Calculations on thoreaulite (SnTa2O6) with DFT (PBEsol) yield a calculated band gap of 2.17 eV.
With HSEsol, we obtain for TiNbRu3Ga [Amm2] (-3% [001] uniaxial strain) a calculated band gap of 0.00 eV.
Calculations on selenium [C2/m] with vdW-DF2 (remark: without LO-TO splitting) yield a highest zone-center phonon frequency of 269 cm-1. In experiments on Se (trigonal, P3121), the highest zone-centre phonon is 237 cm⁻¹ (A1 mode, Raman scattering).
Calculations on RhPb2 [I4/mcm] (in the RhSn2 lattice) with r2SCAN meta-GGA yield a lowest optical phonon at the zone centre (negative if imaginary) of 80.76 cm⁻¹.
Calculations on CdFe2SiP [I4mm] with r2SCAN-L yield a volume of 13.7 Å³/atom.
Calculations on ordered Mg0.2Zn0.8Te [I-4m2] with PBEsol+U yield a mean electron effective mass of 0.12 m_e.
With DFT (PBEsol), we obtain for RuCoGaGe [F-43m] a density of states within about 0.2 eV of the Fermi level of 0.454 states/eV per atom, a mean Fermi velocity of 3.111 10⁵ m/s, a shear modulus (Hill average) of 54.24 GPa, a Young's modulus (Hill average) of 149.9 GPa, an elastic constant C11 of 306.7 GPa and an elastic constant C12 of 164.0 GPa.
Calculations on Pd3Al [P63/mmc] with EAM (force field) yield a lowest optical phonon at the zone centre (negative if imaginary) of 72.14 cm⁻¹.
With HISS, we obtain for CsKPdI3Cl [Pm] a longitudinal speed of sound in a polycrystal of 2.002 km/s, a transverse speed of sound in a polycrystal of 1.117 km/s and an elastic Debye temperature of 105.5 K.
Calculations on Sr4OSe3 [Pmmm] with MACE-MPA-0 (machine-learned potential) (remark: without LO-TO splitting) yield a highest zone-center phonon frequency of 234 cm-1.
Calculations on beta-GaSe [P63/mmc] (-0.75% uniaxial strain along [1-100]) with r2SCAN+D3(BJ) yield an energy relative to the unstrained cell of 0.413 meV/atom and a uniaxial stress, positive in tension of -0.724 GPa.
Calculations on LiSc2TaO6 [R3] ((0001)-plane biaxial strain: +2.25%, cell clamped out of plane) with HSE06 hybrid DFT (remark: without LO-TO splitting) yield a highest zone-center phonon frequency of 741 cm-1.
With DFT (PBEsol), we obtain for cubic perovskite CsHgF3 ((111)-plane biaxial strain: -3.6%, cell clamped out of plane) an energy relative to the unstrained cell of 23.94 meV/atom and a mean in-plane stress, positive in tension of -5.473 GPa.
Calculations on TiNb5 [C2/m] with r2SCAN meta-GGA yield a lattice constant a of 9.867 Å, a lattice constant b of 4.627 Å, a lattice constant c of 5.789 Å, a density of 7.942 g/cm³, a mean distance to the nearest neighbour of 2.808 Å and a β of the conventional cell of 125.8 °.
Calculations on TaHf2Mo3Al2 [C2] (in the TaNb2Mo3Al2 lattice) with r2SCAN+D3(BJ)-ATM yield a density of states within about 0.2 eV of the Fermi level of 0.967 states/eV per atom.
Calculations on KIrS2 [P-3m1] with SevenNet-l3i5 (machine-learned potential) yield a volume of 21.0 Å³/atom.
Calculations on TaMo2N [C2/m] with HSE06 hybrid DFT yield a transverse speed of sound in a polycrystal of 3.357 km/s and an elastic Debye temperature of 471.4 K.
Calculations on CaIn2P2 [R-3m] with PET-OMAD-S (machine-learned potential) yield a volume of 24.2 Å³/atom. Measurements on CaIn2P2 (P63/mmc) find a volume of 24.39 Å³/atom (90 K, diffraction).
Calculations on Co3Ag2Ni3 [P3m1] with HSE06 hybrid DFT yield a density of states within about 0.2 eV of the Fermi level of 0.307 states/eV per atom, a spin polarisation near the Fermi level of -24.48 % and a largest spin moment on one atom of 2.241 μB.
With DFT (PBEsol), we obtain for CaMoAsO6 [P312] (remark: doubtful) a shear modulus (Hill average) of 47.89 GPa, a Young's modulus (Hill average) of 125.1 GPa, an elastic constant C11 of 247.2 GPa, an elastic constant C12 of 129.6 GPa, an elastic constant C13 of 52.68 GPa and an elastic constant C33 of 114.4 GPa.
Calculations on Ir3Au [R-3m] with DFT (PBEsol) yield a density of 21.76 g/cm³, a mean distance to the nearest neighbour of 2.692 Å, a lattice constant a of 2.746 Å, a lattice constant c of 27.11 Å and a mean distance from the Au site to its 12 nearest neighbours of 2.797 Å.
Calculations on ordered Ba0.75Ca0.25Te [Cmmm] with DFT (PBEsol) yield a lowest optical phonon at the zone centre (negative if imaginary) of 40.51 cm⁻¹, a mean lattice thermal conductivity at 300 K of 3.304 W/(m K), a mean lattice thermal conductivity at 300 K with a single isotope of each element of 3.336 W/(m K), a mean electronic relative permittivity of 6.472 and a long-wavelength refractive index (mean over directions) of 2.544.
Calculations on In5GaP5Bi [Pmm2] with DFT (PBEsol) yield a volume of 26.2 Å³/atom.
Calculations on AgBiF4 [I41/amd] (+1.6% biaxial strain in the (001) plane) with PET-MAD-S 1.6 (machine-learned potential) (remark: without LO-TO splitting) yield a highest zone-center phonon frequency of 419 cm-1.